According to r2SCAN+rVV10, Cu$_2$SnTe$_2$S [Imm2] has a bulk modulus of 61 GPa.
According to r2SCAN+rVV10, As$_2$P$_2$S$_7$ [P2$_1$/c] has a bulk modulus of 12 GPa.
According to r2SCAN+rVV10, RbSrNb$_2$O$_6$ [P4/mmm] has a bulk modulus of 197 GPa.
According to DFT (r2SCAN), LaIrO$_4$ [P2$_1$/c] has a bulk modulus of 67 GPa.
According to DFT (r2SCAN), ThMn$_2$Ge$_2$ [I4/mmm] has a bulk modulus of 98 GPa.
According to DFT (LDA), Zr2AlC MAX phase [P63/mmc] has a bulk modulus of 138 GPa.
At the DFT (r2SCAN) level, CsAgO [I4/mmm] shows a bulk modulus of 25 GPa.
At the DFT (r2SCAN) level, Zr$_2$Ga$_3$ [Fdd2] shows a bulk modulus of 122 GPa.
According to DFT (r2SCAN), MnCo$_5$Ga$_4$ [R$\bar{3}$m] has a bulk modulus of 180 GPa.
At the DFT (r2SCAN) level, KAg$_2$In$_3$ [P6/mmm] shows a bulk modulus of 44 GPa.
At the DFT (r2SCAN) level, Tc$_2$FeSn$_3$ [Cmmm] shows a bulk modulus of 128 GPa.
At the DFT (PBEsol) level, Hf3Cu4Si2 [P-62m] shows a bulk modulus of 163 GPa.
According to r2SCAN+U, Sr15Ni16ZrO48 [P1] has a bulk modulus of 87 GPa.
At the DFT (r2SCAN) level, La$_3$Ni [Pnma] shows a bulk modulus of 25 GPa.
According to DFT (r2SCAN), Bi12NiTa3O28 [P1] has a bulk modulus of 104 GPa.
At the DFT (r2SCAN) level, ScMn$_2$Ga$_5$ [I4/mmm] shows a bulk modulus of 88 GPa.
At the DFT (PBEsol) level, Ni2Ga2Ge [P-3m1] shows a bulk modulus of 139 GPa.
According to DFT (PBEsol), CuCoO$_2$ [P6$_3$/mmc] has a bulk modulus of 206 GPa.
At the DFT (r2SCAN) level, barium orthosilicate [Pnma] shows a bulk modulus of 65 GPa.
In the lab, YZn (Pm-3m) shows a bulk modulus of 64.2 GPa (single crystal, from single-crystal elastic constants). At the DFT (PBEsol) level, B2 YZn [Pm-3m] shows a bulk modulus of 66 GPa.
According to DFT (r2SCAN), Y$_6$In$_2$O [P$\bar{3}$m1] has a bulk modulus of 64 GPa.
At the DFT (r2SCAN) level, Y2Ni3Rh [R-3m] shows a bulk modulus of 138 GPa.
According to DFT (r2SCAN), K$_2$PtAs$_2$ [Cmcm] has a bulk modulus of 23 GPa.
At the r2SCAN+rVV10 level, Sr$_4$Se$_3$ [R$\bar{3}$m] shows a bulk modulus of 35 GPa.
At the DFT (r2SCAN) level, Nb$_2$Os [P4$_2$/mnm] shows a bulk modulus of 251 GPa.
At the DFT (r2SCAN) level, HgMnAl4Se8 [P-4] shows a bulk modulus of 39 GPa.
Experimentally, SrSiO3 (Pm-3m) has a bulk modulus of 211 GPa (diamond-anvil cell P-V data). According to DFT (r2SCAN), SrSiO3 [P212121] has a bulk modulus of 64 GPa.
At the DFT (r2SCAN) level, Nb$_5$Ge$_3$ [I4/mcm] shows a bulk modulus of 194 GPa.
At the r2SCAN+rVV10 level, In4As3Se [Pm-3m] shows a bulk modulus of 74 GPa.
According to DFT (r2SCAN), Ho$_2$Mo$_2$C$_3$ [C2/m] has a bulk modulus of 170 GPa.
When InN (P63mc) is measured, the bulk modulus is 125 GPa (wurtzite, X-ray diffraction). According to DFT (r2SCAN), wurtzite indium nitride has a bulk modulus of 140 GPa.
At the r2SCAN+rVV10 level, La$_3$PtSn [Pnma] shows a bulk modulus of 58 GPa.